Simulation summary

r2SCAN+rVV10 gives triclinic HMnO5Sc2 in P1 an average volume per atom of 10.7 A^3/atom.
DFT-r2SCAN gives Cu3AsO4 in I-42m a formation energy per atom of -0.72 eV/atom.
DFT-r2SCAN gives monoclinic NSc3 in C2/m a crystallographic density Dx of 3.44 g/cm3, an energy relative to the most stable decomposition products of 16 meV per atom, a cohesive energy (E_coh) of 5.30 eV/atom and a total DOS at the Fermi energy of 0.46 per eV per atom.
r2SCAN+rVV10 predicts that orthorhombic ORhSe in Pnma has a crystallographic density Dx of 7.20 g/cm3, an energy relative to the most stable decomposition products of 64 meV per atom and a cohesive energy (E_coh) of 4.49 eV/atom.
r2SCAN+U+rVV10 gives triclinic MnO7RuS in P-1 an average volume per atom of 11.5 A^3/atom.
DFT-r2SCAN predicts that orthorhombic P2Se6Sr in Cmmm has an average volume per atom of 30.4 A^3/atom.
DFT-r2SCAN gives tetragonal CrHfSn2 in P4/nmm (without spin polarization) an average volume per atom of 19.6 A^3/atom.
r2SCANh gives monoclinic BaCu3O4 in P2/m an average volume per atom of 12.7 A^3/atom. Experiment gives BaCu3O4 (Cmmm) a volume of 14.97 Å³/atom (diffraction).